First-principles data

o-Fe$_{7}$C$_{3}$ (space group Pnma); r²SCAN; V/N 9 Å³ per atom [measured: volume 9.31 Å³/atom (diffraction)]
tin(IV) fluoride (SnF$_{4}$) (space group I4/mmm); HSEsol; theoretical E$_{gap}$ 5.8 eV
rock-salt lead selenide; MS2; bulk modulus K 54 GPa [measured: bulk modulus 54 GPa (cubic, from elastic constants)]
B3 beryllium telluride; HSE; length of lattice vector a 5.634 Å [measured: a = 5.59 Å (zincblende)]
lawrencite (ferrous chloride); r2SCANh; V/N 23 Å³ per atom [measured: volume 21.91 Å³/atom (diffraction)]
filled skutterudite CaFe$_{4}$Sb$_{12}$; vdW-DF2; spin moment per Fe atom 1.09 Bohr magnetons
IrGe (space group Pnma); r2SCAN+rVV10, corrected for spin-orbit coupling; E$_{form}$ -0.3 eV atom⁻¹ [measured: formation enthalpy -66.2 kJ/mol, or -0.343 eV per atom (by direct synthesis calorimetry)]
antimony trifluoride (SbF$_{3}$) (space group Ama2); OFR2; theoretical E$_{gap}$ 4.6 eV [measured: optical gap 4.3 eV (UV-vis-NIR absorption edge)]
La2O2(SO4) (space group C2/c); BEEF-vdW; sound velocity, longitudinal 5.19 km s⁻¹; transverse sound velocity 2.62 km s⁻¹; Debye temperature 358 K [measured: Debye temperature 360 K (powder, calorimetric, common value for Y, La and Eu compounds, +/-50 K, heat-pulse calorimetry)]
forsterite (magnesium orthosilicate) (space group Pnma); vdW-DF3-opt2; theoretical minimum direct band gap 4.77 eV [measured: band gap 8.8 eV (forsterite, 298 K, approximate value)]
B2 thallium(I) chloride; DFT-LDA; bulk modulus K 38 GPa [measured: bulk modulus 23.63 GPa (CsCl type, single crystal, 298 K, adiabatic, ultrasonic pulse)]
TaMn$_{2}$ Laves phase; revPBE+D3; V/N 13 Å³ per atom [measured: volume 13.26 Å³/atom (diffraction)]
claudetite (As2O3) (space group P21/c); GGA-PBE; theoretical E$_{gap}$ 4.1 eV [measured: band gap 4.0 eV (monoclinic)]
rhombohedral bismuth(III) selenide; GGA-PBEsol; bulk modulus K 31 GPa [measured: bulk modulus 32.9 GPa (powder, equation-of-state fit)]
gamma-silicon nitride; LAK; V/N 8 Å³ per atom [measured: Si3N4 (P63/m): volume 10.40 Å³/atom (295 K, diffraction)]
thulium phosphate (TmPO$_{4}$) (space group I4$_{1}$/amd); r2SCAN0 (remark: the highest of several in any direction); ω$_{LO}$(q → 0) 1239 cm^-1
pyrochlore Sn$_{2}$Ta$_{2}$O$_{7}$; GGA-PBE; length of lattice vector a 10.722 Å [measured: a = 10.47 Å (diffraction)]
Hg$_{7}$InS$_{6}$Cl$_{5}$ (space group P$\bar{1}$); DFT-LDA; theoretical minimum direct band gap 1.53 eV
thallium bismuth sulfide (TlBiS$_{2}$) (space group R$\bar{3}$m); r2SCANh; theoretical minimum direct band gap 1.11 eV [measured: band gap 0.4 eV]
chalcopyrite CuInS2 (space group I-42d); revPBE+D3; length of lattice vector a 5.481 Å; cell parameter along the c axis 11.048 Å [measured: a = 5.52, c = 11.06 Å (chalcopyrite)]
geikielite (magnesium titanate); r²SCAN; c$_{33}$ 287 GPa; c$_{44}$ 87.2 GPa; c$_{66}$ 101 GPa
CeNiC2 (space group Amm2); GGA-PBE; spin moment per Ce atom 0.42 Bohr magnetons [measured: ordered moment 0.25 μB (orthorhombic CeNiC2 type, for Ce, neutron diffraction)]
LaCuOSe (space group P4/nmm); r²SCAN; E$_{form}$ -2.2 eV atom⁻¹
rock-salt ytterbium phosphide; rVV10; spin moment per Yb atom 0.00 Bohr magnetons [measured: ordered moment 0.79 μB (for Yb)]
cubic zirconium(IV) nitride; r2SCAN0; theoretical E$_{gap}$ 2.5 eV [measured: band gap 1.6 eV (cubic (c-Zr3N4))]
Rb$_{4}$Ge(P$_{2}$Se$_{6}$)$_{2}$ (space group Pca2$_{1}$); GGA-PBE; V/N 34 Å³ per atom [measured: volume 30.18 Å³/atom (293 K, diffraction)]
C15 CaAl$_{2}$ (space group Fd$\bar{3}$m); PBE0; bulk modulus K 59 GPa [measured: bulk modulus 47 GPa]
orthorhombic cesium lead bromide; GGA-PBE (remark: of the electrons alone, at long wavelengths); refractive index n 2.06; Δn 0.0240
dysprosium(III) sulfide (Dy$_{2}$S$_{3}$) (space group Pnma); revTPSS; E$_{form}$ -2.2 eV atom⁻¹
CaMg$_{2}$Bi$_{2}$ (space group P$\bar{3}$m1); optB86b-vdW; V/N 30 Å³ per atom [measured: volume 29.57 Å³/atom (173 K, diffraction)]
Rb$_{2}$Zn$_{3}$(SeO$_{3}$)$_{4}$ (space group P2$_{1}$/c); GGA-PBEsol; E$_{form}$ -1.3 eV atom⁻¹
monoclinic bismuth iron molybdate; GGA-PBEsol; spin moment per Fe atom 3.53 Bohr magnetons